DFT results

r2SCAN run on AlNbO4 in P21/c (remark: without LO-TO splitting) finished: highest zone-center phonon = 865 cm-1
PBEsol run on wurtzite BP in P63mc, uniaxial [11-20] strain of +1.6% (remark: without LO-TO splitting) finished: highest zone-center phonon = 802 cm-1 [observed: unstrained BP (zinc blende, F-43m): highest zone-centre phonon = 794 cm⁻¹ (300 K, Raman scattering)]
r2SCAN run on NbO7Sr2Ta in Cm, (001) plane strained biaxially by -4.5%, remaining dimensions unchanged (remark: without LO-TO splitting) finished: highest zone-center phonon = 949 cm-1
r2SCAN run on rock-salt InP in Fm-3m, (110) in-plane biaxial strain of -0.5% (remark: without LO-TO splitting) finished: highest zone-center phonon = 170 cm-1 [observed: unstrained InP (zinc blende (B3), F-43m): highest zone-centre phonon = 306.9 cm⁻¹ (confocal micro-Raman)]
r2SCAN run on ordered Cd0.5Hg0.25Zn0.25Se0.75S0.25 in Pmm2, (001) in-plane biaxial strain of -2.4% (remark: without LO-TO splitting) finished: highest zone-center phonon = 273 cm-1
r2SCAN run on Pb3Zn2S4Te in R3m (remark: without LO-TO splitting) finished: highest zone-center phonon = 306 cm-1
r2SCAN run on ordered Mg2Ta0.5Nb0.5N3 in Cm, (100) in-plane biaxial strain of +0.8% (remark: without LO-TO splitting) finished: highest zone-center phonon = 848 cm-1
r2SCAN run on AlB2-type B2Sc, (0001) in-plane biaxial strain of -1.6% (remark: without LO-TO splitting) finished: highest zone-center phonon = 816 cm-1
PBEsol run on ordered In0.6Al0.4P0.8Sb0.2 in R3m, (0001) in-plane biaxial strain of +4.5% (remark: without LO-TO splitting) finished: highest zone-center phonon = 418 cm-1
PBEsol run on MgO4Y2 in Cmce (remark: without LO-TO splitting) finished: highest zone-center phonon = 713 cm-1
HISS run on AuGe3Sr in I4mm (remark: doubtful: differences from other cells or methods may come from unequal k-meshes, smearings or other settings; without LO-TO splitting) finished: highest zone-center phonon = 230 cm-1
HSE06 run on Ta3W2Zr in P4/mmm, uniaxial [001] strain of +2% (remark: without LO-TO splitting) finished: highest zone-center phonon = 186 cm-1
PBEsol run on zinc-blende SiGe in F-43m (remark: without LO-TO splitting) finished: highest zone-center phonon = 406 cm-1 [observed: Si0.5Ge0.5 (diamond-type random alloy, Fd-3m): highest zone-centre phonon = 490 cm⁻¹ (film, 300 K, Raman scattering)]
PBEsol run on ordered LaIn0.5Ga1.5Al2 in Amm2, +1.6% [001] uniaxial strain, lateral dimensions fixed (remark: without LO-TO splitting) finished: highest zone-center phonon = 285 cm-1
PBEsol run on SiC in Imm2, at 8 GPa (remark: without LO-TO splitting) finished: highest zone-center phonon = 971 cm-1 [observed: SiC (3-layer polytype, F-43m) at ambient pressure: highest zone-centre phonon = 795 cm⁻¹ (Raman)]
r2SCAN+D3(BJ) run on CdI2-type S2Si in P-3m1 (remark: without LO-TO splitting) finished: highest zone-center phonon = 579 cm-1 [observed: S2Si (bulk chain structure of edge-sharing tetrahedra, Ibam): highest zone-centre phonon = 630 cm⁻¹ (Raman)]
SevenNet-0+D3(BJ) (machine-learned potential) run on F2Xe in I4/mmm (remark: without LO-TO splitting) finished: highest zone-center phonon = 500 cm-1
PBEsol run on BiF5Pb in C2/c (remark: without LO-TO splitting) finished: highest zone-center phonon = 478 cm-1
PET-OMat-S (machine-learned potential) run on VRh in Pm-3m, on the lattice of VCo (remark: without LO-TO splitting) finished: highest zone-center phonon = 190 cm-1
BLYP run on L21 Co2SiTi (remark: without LO-TO splitting) finished: highest zone-center phonon = 280 cm-1
PBEsol run on Ga3LaZn in I-4m2 (remark: without LO-TO splitting) finished: highest zone-center phonon = 243 cm-1
PBEsol run on Ga2Pd in Fm-3m (remark: without LO-TO splitting) finished: highest zone-center phonon = 181 cm-1
HSE06 run on MgYAuGa in F-43m, +2% uniaxial strain along [110], other dimensions held (remark: without LO-TO splitting) finished: highest zone-center phonon = 211 cm-1
HSE06 run on Al9Mo2Ti in Fmmm (remark: without LO-TO splitting) finished: highest zone-center phonon = 415 cm-1
PET-MAD-S 1.6 (machine-learned potential) run on Mg3Zr2 in R-3m, (0001) plane strained biaxially by +3%, remaining dimensions unchanged (remark: without LO-TO splitting) finished: highest zone-center phonon = 230 cm-1
PBEsol run on Ga2Al2BP5 in R3m, +0.5% biaxial strain in the (10-10) plane (remark: without LO-TO splitting) finished: highest zone-center phonon = 698 cm-1
r2SCAN run on LiN9Na2 in C2/m (remark: without LO-TO splitting) finished: highest zone-center phonon = 2197 cm-1
MACE-MPA-0 (machine-learned potential) run on NbRuCu in P63/mmc (remark: without LO-TO splitting) finished: highest zone-center phonon = 258 cm-1
PBEsol run on ordered Hg0.75Zn0.25S0.5Te0.5 in Pmm2 (remark: without LO-TO splitting) finished: highest zone-center phonon = 252 cm-1
MACE-MPA-0 (machine-learned potential) run on HfSn3Zr4C2 in Fmmm (remark: without LO-TO splitting) finished: highest zone-center phonon = 620 cm-1
PBEsol run on Cl6PdRa in R-3m (remark: without LO-TO splitting) finished: highest zone-center phonon = 318 cm-1
r2SCAN run on ordered Al2Sn0.5Si0.5Te in I-4, lattice fixed to that of Al4SnSiSe2 (remark: without LO-TO splitting) finished: highest zone-center phonon = 493 cm-1